First-principles data

compound & space group & system & method & remark & result & observed \\
\hline
Fe3Al3Te4O4 & R3m & - & DFT-PBEsol & doubtful: it includes the strain energy of another functional's geometry & ΔE$_{f}$ -0.67 eV per atom & - \\
Pd$_{2}$Au & Immm, No. 71 & +4.5% shear strain between [100] and [010] & DFT-PBEsol & - & average DOS within approximately ±0.2 eV of the Fermi level 1.317 states/eV per atom; E$_{strained}$ − E$_{unstrained}$ 7.699 meV/atom; shear component of the stress tensor 3.586 GPa & - \\
MgCd3Zn4O8 & P3m1 & +1% biaxial strain in the (0001) plane & DFT-PBEsol & - & conduction-band effective mass 0.09 m_e & - \\
InGa$_{2}$AlSb$_{4}$ & P1, No. 1 & P1 order with 80% unlike pairs & DFT-PBE & - & volume 31.7 A^3/atom & - \\
Li$_{3}$Bi (lithium bismuthide) & P6$_{3}$/mmc, No. 194 & - & DFT-PBE & - & calculated bandgap energy 0.42 eV & Li3Bi (Fm-3m): band gap 0.7 eV (thermal gap) \\
TaVCSn & Pmm2, No. 25 & - & PET-MAD-S 1.6 (machine-learned potential) & - & ΔE$_{f}$ 0.78 eV per atom & - \\
CdMgGa$_{4}$O$_{8}$ & F$\bar{4}$3m, No. 216 & -1% biaxial strain in the (001) plane & GFN1-xTB (tight binding) & - & E$_{strained}$ − E$_{unstrained}$ 0.611 meV/atom; average in-plane stress (σ$_{xx}$ + σ$_{yy}$)/2 (tensile > 0) -0.824 GPa & - \\
Nb$_{3}$Mo$_{3}$Co$_{7}$ & R3m, No. 160 & - & MACE-MPA-0 (machine-learned potential) & - & ΔE$_{f}$ -0.13 eV per atom & - \\
MgCu$_{2}$ & I4/mmm, No. 139 & +3% uniaxial strain along [100] & WC & - & volume 13.7 A^3/atom & unstrained MgCu2 (Fd-3m): volume 14.42 Å³/atom (diffraction) \\
Cd$_{3}$ZnS$_{4}$ & P3m1, No. 156 & - & DFT (LDA) & doubtful: it includes the strain energy of another functional's geometry & ΔE$_{f}$ -0.71 eV per atom & - \\
AgBiNCl & R3m & - & HSE06@PBE & - & calculated bandgap energy 1.38 eV & - \\
Si7C6Ge & Imm2 & - & DFT-PBE & - & longest C–X distance (X = first-shell neighbor) 1.993 Å & - \\
Pb$_{3}$ZrTi$_{2}$O$_{9}$ & Pmm2, No. 25 & - & DFT (LDA) & - & longest Ti–X distance (X = first-shell neighbor) 1.997 Å & - \\
2H delafossite silver indium oxide & - & -1% biaxial strain in the (0001) plane & DFT-PBE & doubtful: the gap is so narrow that the bands may be inverted & conduction-band effective mass 0.28 m_e & - \\
CrI$_{2}$ (chromium(II) iodide) & - & ultrathin sheet & hybrid DFT (HSE06) & - & net magnetization 1.33 μB per atom & - \\
PbGe2Te3 & P-3m1 & - & DFT-PBEsol & - & ΔE$_{f}$ -0.17 eV per atom & - \\
Ti$_{2}$Se$_{3}$Te & P3m1, No. 156 & +1% biaxial strain in the (0001) plane & DFT (LDA) & - & volume 22.3 A^3/atom & - \\
HgMgC2O6 & R-3 & - & MACE-MPA-0 (machine-learned potential) & - & polycrystalline shear modulus in the Voigt-Reuss-Hill approximation 26.81 GPa; Hill-averaged Young's modulus 73.63 GPa; elastic stiffness coefficient c$_{11}$ 173.4 GPa; elastic stiffness coefficient c$_{12}$ 93.08 GPa; elastic stiffness coefficient c$_{13}$ 61.19 GPa; elastic stiffness coefficient c$_{33}$ 121.2 GPa & - \\
Ga$_{4}$TeSe$_{2}$S & P3m1, No. 156 & -1.2% biaxial strain in the (0001) plane & HSE06@PBE & - & calculated smallest direct gap 1.255 eV & - \\
Ag$_{9}$InSnBi & P3m1, No. 156 & - & PW91 & - & average DOS within approximately ±0.4 eV of the Fermi level 0.327 states/eV per atom & - \\
Ca$_{2}$SSe & P$\bar{6}$m2, No. 187 & - & DFT-PBEsol & - & volume 29.1 A^3/atom & - \\
LiCo$_{3}$Fe$_{3}$Ge$_{4}$ & R3m, No. 160 & +0.5% biaxial strain in the (11-20) plane & PET-OMat-S (machine-learned potential) & - & volume 12.7 A^3/atom & - \\
La$_{4}$Y$_{2}$O$_{9}$ & R3, No. 146 & - & DFT-PBEsol & - & lowest zone-centre optic mode frequency (negative when imaginary) 87.83 cm⁻¹ & - \\
NiN$_{6}$H$_{12}$O$_{4}$ & C2/m, No. 12 & +3.6% uniaxial strain along [010] & r2SCAN+rVV10 & - & longest H–X distance (X = first-shell neighbor) 1.022 Å; avg. transverse strain ε$_{T}$ -0.724 % & - \\